First-principles data

According to HISS, FePd2Cu (P4/mmm) (+1.5% uniaxial strain along [001], other dimensions held) (remark: doubtful: it relaxed to a cell whose proportions differ from the given one's by over 8%) has a net magnetic moment of 0.95 μB/atom.
At the r2SCAN level, Mg2LiInS4 (I-42m) shows a hole mass (harmonic mean over directions) of 0.693 m_e.
At the r²SCANh level, ScSbS₂ (P1) (cell parameters taken from ScBiS₂) shows a calculated smallest direct gap of 1.895 eV.
According to revPBE0+SOC, HgSc4As4Se (R3m) has a calculated smallest direct gap of 2.814 eV.
At the AM05 level, GeTa₂C₂Sn (I-4m2) shows a volume of 17.2 Å³/atom.
At the HSE06 level, Cs₂MgSnCl₆ (Fm-3m) shows a calculated band gap of 3.93 eV.
At the PET-OMat-S (machine-learned potential) level, BC8 Ge shows a highest zone-centre vibration of the computed cell of 242.5 cm⁻¹.
According to AM05, Mg4AuGa (I422) (on the lattice of Mg4CuGa) has a density of states within about 0.2 eV of the Fermi level of 0.384 states/eV per atom.
According to MACE-MPA-0 (machine-learned potential), FeIr₃Al₂ (P-3m1) has a highest zone-centre vibration of the computed cell of 347.6 cm⁻¹.
According to PBEsol, GaAl₂P₃ (P3m1) (0.5 GPa) has a lowest optical phonon at the zone centre (negative if imaginary) of 79.31 cm⁻¹, a mean lattice thermal conductivity at 300 K of 45.31 W/(m K), a lattice thermal conductivity across the c axis at 300 K of 50.98 W/(m K), a lattice thermal conductivity along the c axis at 300 K of 33.95 W/(m K) and a mean lattice thermal conductivity at 300 K with a single isotope of each element of 46.35 W/(m K).
According to HSEsol, SrPt₂In₂ (I4/mmm) (remark: without LO-TO splitting) has a highest zone-center phonon frequency of 168 cm-1.
According to r²SCAN+D3(BJ), HfTiSe₂Te₂ (Pm) ((100)-plane biaxial strain: +1.5%, cell clamped out of plane) (remark: without LO-TO splitting) has a highest zone-center phonon frequency of 262 cm-1.
At the HSE06 level, SrMgPdGe₂ (F222) shows a density of states within about 0.4 eV of the Fermi level of 0.310 states/eV per atom.
According to DD-RSH-CAM, AgInTe₂ (I-42d) (uniaxial [110] strain of +0.75%) has a calculated smallest direct gap of 1.077 eV. In experiments on unstrained AgInTe2 (I-42d), the smallest direct gap is 1.12 eV (300 K, absorption).
According to rSCAN, Ti2AlN (R3m) has a density of states within about 0.2 eV of the Fermi level of 0.443 states/eV per atom and a mean Fermi velocity of 3.761 10⁵ m/s.
According to DD-r²SCANH, RbGaAsH (P3m1) (cell parameters taken from RbAlAsH) has a calculated smallest direct gap of 1.901 eV.
At the PET-OMAD-S (machine-learned potential) level, Ba2AsP7 (P1) (remark: without LO-TO splitting) shows a highest zone-center phonon frequency of 449 cm-1.
According to HSE06, InGa₄Sb₅ (R3m) (biaxial ε∥ = -1.2%, (0001) plane) has a calculated smallest direct gap of 0.467 eV, an energy relative to the unstrained cell of 3.261 meV/atom and a mean in-plane stress, positive in tension of -1.470 GPa.
At the r2SCAN level, PdNiSn₄ (P4/mmm) (6 GPa) shows a change in volume of -5.654 %.
According to N12, rock salt TaC (Fm-3m) (biaxial ε∥ = +0.8%, (110) plane) has a volume of 10.8 Å³/atom. In experiments on unstrained TaC (Fm-3m), the volume is 11.04 Å³/atom (diffraction).
At the PBEsol level, InGaCdO₄ (Imma) (cell parameters taken from InGaZnO₄) shows a calculated band gap of 1.50 eV.
At the r2SCAN level, AuInSn (P6₃mc) shows a resistivity from phonons at 300 K (in the basal plane) of 21.31 μΩ cm, a resistivity from phonons at 300 K (along c) of 29.44 μΩ cm, an electron-phonon coupling constant λ of 0.986 and an electrons' mean free path at 300 K of 4.688 nm.
According to r2SCAN, AuNi₂Zn (I-4m2) has a phonon-limited resistivity at 300 K of 7.9 μΩ cm.
At the LDA level, SnGe3Si (Imm2) shows a volume of 24.1 Å³/atom.
According to PBEsol, Ta₃NbAs₄ (C2) has a shear modulus (Hill average) of 100.6 GPa, a Young's modulus (Hill average) of 256.1 GPa, a highest zone-centre vibration of the computed cell of 295.3 cm⁻¹, an energy of mixing from NbAs and TaAs in the I41md structure of -1.578 meV/atom, a Poisson's ratio (Hill average) of 0.273 and a longitudinal speed of sound in a polycrystal of 5.325 km/s.
At the HSE06 level, BaSnN2 (P4/nmm) (remark: without LO-TO splitting) shows a highest zone-center phonon frequency of 654 cm-1.
According to SevenNet-l3i5 (machine-learned potential), CdGeIn₄O₈ (R3m) has a volume of 14.5 Å³/atom.
At the r2SCAN level, TlTaF₆ (R-3m) (remark: doubtful: two programs disagree under PBEsol) shows a mean electron effective mass of 2.43 m_e.
According to PBEsol, Lu₃AgO₆ (P-1) has a bulk modulus of 160 GPa.
At the PBEsol level, NaMgBN2 (I-4m2) shows a calculated band gap of 1.83 eV.
At the PET-OMat-S (machine-learned potential) level, HfTiTe₄ (Imm2) shows a volume of 30.6 Å³/atom.
According to DD-RSH-CAM, Cu2SnBr6 (R-3) has a calculated smallest direct gap of 2.696 eV.